Simulation summary

## AgCuAsO$_{4}$ (I-4, no. 82), neutral Cu on the Ag site (Cu$_{\mathrm{Ag}}$), 28-atom simulation cell
DFT-r2SCAN results
mean outward shift of the defect site's first shell of neighbours: -0.206 Å
largest shift of a host atom: 0.208 Å

## YBi$_{2}$ScO$_{6}$ (P1, no. 1)
OFR2 results
remark: doubtful: it includes the strain energy of another functional's geometry
energy of mixing from Y3ScO6 and Bi3ScO6 in the R-3 structure: 10.35 meV/atom

## BiSbAs$_{2}$ (R3m, no. 160)
r2SCAN+D3(BJ) results
lattice constant a: 4.013 Å
lattice constant c: 24.16 Å

## MoNi$_{5}$ (P-62m, no. 189), (10-10) surface plane, film thickness 7.5 Å
r2SCAN+rVV10 results
surface energy: 3.01 J/m²

## Ba$_{2}$Sr$_{6}$Au (Fm-3m, no. 225)
mBEEF results
density of states within about 0.4 eV of the Fermi level: 1.107 states/eV per atom

## VSn$_{2}$, film, in (0001) orientation,, ≈7 Å thick, Sn → Ge substitution at the outermost Sn sites
PBEsol+DMFT results
largest lasting moment of a d shell in the paramagnet: 2.897 μB
largest instantaneous moment of a d shell: 3.224 μB

## Cd$_{3}$S$_{2}$Se (Fdd2, no. 43), (010) surface plane, film thickness 6.3 Å
HSE12 results
theoretical smallest direct gap: 2.920 eV

## In3Al3As4Sb2 (P2), Zn substituting for In (next to 2 As and 2 Sb), 1 in 6
DFT-PBEsol results
substitution energy: 0.42 eV

## TlCoCl$_{3}$ (thallium cobalt trichloride) (P6$_{3}$/mmc, no. 194), (10-10) surface plane, film thickness 5.9 Å
DFT-r2SCAN results
electron affinity: 4.48 eV

## Sc$_{2}$ZrZn (P4/mmm, no. 123), neutral Sc on the Zr site (Sc$_{\mathrm{Zr}}$), 32-atom supercell, elemental reference states
DFT-PBEsol results
formation energy: 0.12 eV

## alpha-trizinc divanadate, P replacing Zn (P$_{\mathrm{Zn}}$) (site 1 of 2), substituted fraction x = 1/6
r2SCAN+D3(BJ)-ATM results
theoretical widest gap near the Fermi level: 1.633 eV
theoretical gap between filled and empty levels: 0.000 eV
measured: undoped Zn3V2O8 (Cmce): band gap 2.96 eV (powder, UV-vis absorption edge with integrating sphere)

## Cu$_{2}$ZrSSeTe (P-1, no. 2), neutral Se on the Cu site (Se$_{\mathrm{Cu}}$) (next to 1 Cu, 2 S, 2 Se and 2 Zr), 24-atom supercell, elemental reference states
DFT-r2SCAN results
formation energy: 1.94 eV

## CaO$_{2}$ (calcium dioxide) (Pna2$_{1}$, no. 33), (010) surface plane, film thickness 5.4 Å
DFT-HSE06 results
surface energy: 1.40 J/m²

## Cs2I3BrF2 (I4mm)
HISS results
hole mass (harmonic mean over directions): 1.541 m_e

## La$_{3}$Mn$_{2}$Sb$_{3}$O$_{14}$ (R-3m, no. 166), Ge replacing Sb (Ge$_{\mathrm{Sb}}$), substituted fraction x = 1/6
DFT-PBEsol results
net spin moment of the cell: 18.96 μB
largest spin moment on one atom: 4.084 μB

## orthorhombic magnesium germanium nitride (Pna2$_{1}$, no. 33), Co replacing Ge (Co$_{\mathrm{Ge}}$), x_Co = 12.5%
DFT (LDA) results
net spin moment of the cell: 4.999 μB
largest spin moment on one atom: 2.837 μB

## In$_{2}$GaSb$_{3}$ (P3m1, no. 156), B replacing Ga (B$_{\mathrm{Ga}}$) (site 1 of 2), substituted fraction x = 1/8
PET-MAD-S 1.6+D3(BJ) (machine-learned potential) results
substitution energy: 2.47 eV

## Fe$_{2}$Sb$_{3}$ (R-3c, no. 167), (10-11) surface plane, film thickness 5.2 Å
DFT-HSE06 results
theoretical band gap: 0.00 eV

## PtCu$_{3}$ (Pm-3m, no. 221)
r2SCAN+rVV10 results
remark: doubtful: the average over energy may be far from the value at the Fermi level itself, and can even change the other way
density of states within about 0.4 eV of the Fermi level: 0.467 states/eV per atom

## Au$_{3}$Cu$_{2}$In (Cmmm, no. 65), (010) surface plane, film thickness 6.5 Å
DFT-PBEsol results
surface energy: 0.88 J/m²

## W2Mo2GeSi7 (Cm), neutral W vacancy (next to 2 Ge and 8 Si), 36-atom cell, from the pure elements
DFT-PBEsol results
formation energy: 2.94 eV

## KNaIn$_{2}$I$_{4}$ (P2/m, no. 10), neutral Ar interstitial (Ar$_{\mathrm{i}}$), 32-atom simulation cell
mBJ results
theoretical widest gap near the Fermi level: 2.638 eV
theoretical gap between filled and empty levels: 2.638 eV

## CrB-type nickel monoboride, Sn replacing Ni (Sn$_{\mathrm{Ni}}$), substituted fraction x = 1/12
DFT-PBEsol results
density of states within about 0.4 eV of the Fermi level: 0.431 states/eV per atom

## Sr$_{3}$SSe$_{2}$ (Immm, no. 71), (010) surface plane, film thickness 9.2 Å
DFT-HSE06 results
ionization energy: 5.02 eV